DFT results

Formula  Symmetry  Case  Functional  Volume [Å³ per atom]  observed
ferroelectric LiTaO3  -  -  PET-MAD-S 1.6+D3(BJ) (machine-learned potential)  10.3  volume = 10.56 Å³/atom (diffraction)
bcc Co  -  -  PBEsol  10.5  Co (Fm-3m): volume = 11.13 Å³/atom (291 K, diffraction)
IrRh2Co9  P-62m  +2.25% biaxial strain in the (0001) plane  MACE-MPA-0 (machine-learned potential)  12.4  -
O8 Si3 Ti1  P-3m1, No. 164  P3m1 order with 20% unlike pairs  PBEsol  18.6  -
ordered Mg0.25Cd0.75S  Amm2, No. 38  -  PET-OMat-S (machine-learned potential)  25.4  -
Cl1 Cr1 N2 Zr1  F222, No. 22  -  SevenNet-l3i5 (machine-learned potential)  15.1  -
ordered Ta0.25Nb0.75N  P-6m2, No. 187  +0.8% uniaxial strain along [11-20]  PET-MAD-S 1.6 (machine-learned potential)  10.7  -
Al1 Zn1  Pm-3m, No. 221  -  PBEsol  15.6  -
Cu3 In3 Sn2  Pmm2, No. 25  -  MACE-MPA-0 (machine-learned potential)  21.5  -
Co3 Ru2 Si10  I4/mmm, No. 139  -  WC  13.6  -
As1 In2 N1  P-4m2, No. 115  -1% biaxial strain in the (001) plane  r²SCAN  21.2  -
F4 K1 Na1 Ni1  Fmm2, No. 42  -  SevenNet-l3i5+D3(BJ) (machine-learned potential)  14.3  -
Fe3NiB4  Pm  -  PET-OMat-S (machine-learned potential)  7.9  -
Au2 In2 S1 Se3  C2, No. 5  -  LDA  24.2  -
LaNbO4  I41/a  +1.5% biaxial strain in the (001) plane  PBE  14.7  unstrained LaNbO4 (C2/c): volume = 13.95 Å³/atom (diffraction)
double perovskite Ca2TiSiO6  -  -  rigid-ion Morse (force field)  10.5  volume = 10.17 Å³/atom (diffraction)
ordered Ge1.5Sn1.5N4  P-6, No. 174  +2.4% biaxial strain in the (0001) plane  PET-MAD-S 1.6 (machine-learned potential)  14.9  -
SnSi11  C222  -  r²SCAN  16.3  -
ordered Mg0.2Zn0.8S  R3m, No. 160  -  CHGNet 0.3.0 (machine-learned potential)  20.8  -
C3 Si5  Pm, No. 6  -  GFN1-xTB (tight binding)  13.6  -
HfMo3N4  P4/mmm  -  MACE-MPA-0 (machine-learned potential)  11.0  -
Au1 Pd1 Sn8  C222, No. 21  -  PET-OMAD-S (machine-learned potential)  24.1  -
Co1 Cu1 Ni1  I4mm, No. 107  +2% biaxial strain in the (100) plane  PBEsol  11.0  -
Al2 Ni1 Ta1  I-4m2, No. 119  -  PET-MAD-S 1.6 (machine-learned potential)  14.4  -
Co1 Pt3 Si8  Cmmm, No. 65  +3% uniaxial strain along [001]  PBE  15.5  -
B1 Co4 Ho1  P6/mmm, No. 191  -  PBE  12.3  -
S5 Se1 Zn6  P3m1, No. 156  -  PBE  21.1  -
O6 Pb1 Sr1 Ti2  I-42m, No. 121  +3% biaxial strain in the (001) plane  PET-OMAD-S (machine-learned potential)  12.4  -
ordered Si0.5Sn0.5  Cm, No. 8  +2% biaxial strain in the (010) plane  PBE  28.8  -
HfSnS4  Imma  -  PBE  24.2  -
CdMg3SeTe3  P4/mmm  -  PW91  26.3  -
Al1 Sb1  F-43m, No. 216  -  PET-OMAD-S (machine-learned potential)  29.2  volume = 28.86 Å³/atom (diffraction)